Computed values

Within MS0, AgAsCO (P2₁/m) is found to have a calculated min. direct gap of 1.702 eV.
SnPb₂S₃ (Immm) was studied in HSE, where its calculated min. direct gap equals 0.369 eV.
Within r²SCAN, half-Heusler PtHfGe (ε_biax = +2.4% in the (111) plane) is found to have a calculated min. direct gap of 1.093 eV.
YTlS₂ (R3m) was studied in DD-RSH-CAM, where its calculated min. direct gap equals 3.477 eV.
Within HSE, Cs₂Ge₂O₃ (R-3m) (at the lattice parameters of Cs₂Sn₂O₃) is found to have a calculated min. direct gap of 1.155 eV.
zinc-blende magnesium selenide (F-43m) was studied in GLLB-SC, where its calculated min. direct gap equals 5.021 eV. Experimentally, it has a band gap of 4.0 eV (zincblende).
HgCdS₂ (C2) (ε_biax = -1.2% in the (010) plane) was studied in HSE12, where its calculated min. direct gap equals 2.083 eV.
Within GFN1-xTB (tight binding), B₃N₂P (I-4m2) (ε_biax = +0.75% in the (110) plane) is found to have a calculated min. direct gap of 3.851 eV.
TaScBa₂O₆ (I4/mmm) (at the lattice parameters of Ba₂YTaO₆) was studied in DD-r2SCANH, where its calculated min. direct gap equals 5.327 eV. Experimentally, unstrained TaScBa2O6 (Fm-3m) has a band gap of 4.66 eV (powder, diffuse reflectance).
Pb5S4Te (R-3m) (+1% biaxial strain in the (11-20) plane) was studied in PBE0, where its calculated min. direct gap equals 1.498 eV, its E_strained − E_unstrained equals 1.720 meV per atom and its average in-plane normal stress (+ tensile, − compressive) equals 0.969 GPa.
Within LAK, AlInPSb (P222₁) is found to have a calculated min. direct gap of 0.968 eV.
Ba₂SrBr₅Cl (Cm) was studied in HSE, where its calculated min. direct gap equals 5.734 eV.
Within HSE, 2H-aluminium phosphide (ε_biax = +1.6% in the (0001) plane) is found to have a calculated min. direct gap of 2.929 eV. In the lab, unstrained AlP (F-43m) shows a smallest direct gap of 3.6 eV (298 K, at zone centre).
VCsCl₆ (C2/m) was studied in r²SCAN, where its calculated min. direct gap equals 1.028 eV.
V₂HfSrO₈ (C2/m) (ε = +1.5% along [001], all other strain components zero) was studied in HSE, where its calculated min. direct gap equals 4.702 eV.
Sr₃V₂O₈ (strontium orthovanadate) (R-3m) (ε_biax = -3.6% in the (0001) plane) was studied in DD-RSH-CAM, where its calculated min. direct gap equals 7.385 eV. In experiments on unstrained Sr3V2O8 (R-3m), the band gap is 3.75 eV (powder, UV-vis diffuse reflectance).
Within PBEsol0, Sc₂GeSb₂Te₇ (P-3m1) is found to have a calculated min. direct gap of 1.194 eV.
AlZn₂CuTe₄ (I-42m) was studied in mTASK, where its calculated min. direct gap equals 2.403 eV.
Within HSE, InScS₂ (R3m) is found to have a calculated min. direct gap of 2.218 eV.
Within DD-r2SCANH, CuAuRb₂Se₂ (C2/m) is found to have a calculated min. direct gap of 3.175 eV.
Within revTPSS, Na₂CsSb (R3m) is found to have a calculated min. direct gap of 0.385 eV.
Within DFT-LDA, MgCN2 (P63/mmc) is found to have a calculated min. direct gap of 3.954 eV.
In₄As₂PSb (I-4) (ε_biax = +1% in the (001) plane) was studied in HSE, where its calculated min. direct gap equals 0.386 eV, its E_strained − E_unstrained equals 1.385 meV per atom and its average in-plane normal stress (+ tensile, − compressive) equals 0.776 GPa.
Within r2SCANh, GaAlAs2 (P21/m) is found to have a calculated min. direct gap of 1.047 eV.
AlInN₂ (R3m) (ε_biax = +0.8% in the (10-10) plane) was studied in HSE, where its calculated min. direct gap equals 1.839 eV. In the lab, Al0.5In0.5N (alloy, wurtzite, P63mc) shows an optical gap of 2.56 eV (film, sputtered on sapphire, degenerate n-type 10^20-10^21 cm-3, Burstein-Moss shifted).
antifluorite dipotassium telluride (ε = +4.5% along [001], all other strain components zero) was studied in MN12-SX, where its calculated min. direct gap equals 2.134 eV.
AlSI (C2/m) was studied in HSE06+D3(BJ), where its calculated min. direct gap equals 2.662 eV.
zinc-blende aluminium arsenide (under an applied pressure of 3 GPa) was studied in GW (G₀W₀@PBE), where its calculated min. direct gap equals 3.292 eV. When AlAs (zincblende, F-43m) at ambient pressure is measured, the smallest direct gap is 3.03 eV (300 K, excitonic gap, photoluminescence).
Within HSE, La2CaSnO6 (R-3) (on the lattice of La2PbSnO6) is found to have a calculated min. direct gap of 5.382 eV.
wolframite-type gallium orthoniobate was studied in r²SCAN, where its calculated min. direct gap equals 3.717 eV.
Within DFT-LDA, ZnPb₂O₂I₂ (C2/m) is found to have a calculated min. direct gap of 2.311 eV.
Au₃Na₂KSbP (R3m) was studied in r²SCAN, where its calculated min. direct gap equals 0.690 eV.